cubic O₃SrTi (Pm3̄m, No. 221), Fᵢ defect; r2SCAN, against HSE06's band edges; depth of the donor charge transition level from the CBM 1.42 eV; defect acceptor level above the valence band edge 1.92 eV; trap depth of the deepest defect level, relative to the nearest band edge 1.42 eV
(101)-oriented AsNbNi surface (Pnma, No. 62), no spin; r2SCAN+rVV10; work function Φ 4.8 eV
(100)-oriented HfNZr₄ surface (C2/c, No. 15); r²SCAN; surface energy per unit area 2.0 J/m²
Al₃Cr₄Mg₄PtS₁₆ (P2/m, No. 10); HSE; calculated E_gap 0.7 eV
CMn₃Zn (Pm3̄m, No. 221); r²SCAN; formation enthalpy -0.1 eV atom⁻¹
Ge₄SeSnTe₄ (R3m, No. 160); r2SCAN+rVV10; lowest formation energy of an A_B + B_A antisite defect pair 0.12 eV
defect chalcopyrite Al₂HgTe₄, neutral V_Al defect; r2SCAN+rVV10; vacancy-induced change in total magnetic moment 1 Bohr magnetons
LaO₄Sr (Cm, No. 8); r2SCAN+rVV10 (remark: the magnetic order is undecided); largest site-resolved magnetic moment 0.31 Bohr magnetons; magnetic polarization J 0.12 T; energy change from FM to the most stable non-FM ordering 0.0 meV per magnetic atom
Ga₃PdZr₃ (C2/m, No. 12); r²SCAN; elongation ratio of the Wulff shape 1.09; flatness of the minimum-surface-energy crystal shape 1.05; fractional area of the dominant set of symmetry-equivalent faces on the Wulff polyhedron 20 %; surface energy weighted by Wulff facet area fractions 1.691 J/m²; formation energy of a 5-nanometer particle -0.480 eV atom⁻¹; ECS sphericity 0.94
413 MAX phase AlN₃Ti₄; r²SCAN; net spin moment 0.0 μB per atom
(100)-oriented O₄S₃Sc₄ surface (Amm2, No. 38); r2SCAN+rVV10 (remark: a learned potential puts a cut that couldn't be used 0.09 J/m² lower); electron affinity (semilocal DFT) 3.47 eV; VBM depth below vacuum (semi-local functional) 5.40 eV
CrNa₂O₄ (Cmcm, No. 63); r2SCAN+U; volume per atom 14 Å3/atom; vs measured: volume 13.84 Å³/atom (diffraction)